First-principles data

layered hexagonal GaN alloyed with Mg and Ta (33.3% and 16.7% of the cation sublattice, respectively), flat layers imposed, fully relaxed, single Ga₂₄Mg₁₆Ta₈N₄₈ SQS | PBEsol (remark: not checked against measurements) | lattice constant a: 3.479 Å | lattice constant c: 4.428 Å
Mg/Hf co-substituted wurtzite AlN with cation-site fractions of 8.33% Mg and 8.33% Hf, fully relaxed, single Al₄₀Mg₄Hf₄N₄₈ SQS | HSE06 (remark: not checked against measurements) | lattice constant a: 3.174 Å | lattice constant c: 4.994 Å
rock salt AlN with Y on 8.33% of the cation sites, stress-free, one quasi-random Al44Y4N48 cell | r2SCAN+rVV10 (remark: not checked against measurements) | lattice constant a: 4.132 Å
Rb₂Au₃Tl (space group No. 51), c > b > a | r2SCAN | lattice constant a: 5.720 Å | lattice constant b: 6.834 Å | lattice constant c: 9.122 Å [observed: a = 5.66, b = 6.741, c = 9.044 Å (293 K, diffraction, on the paper's own axes)]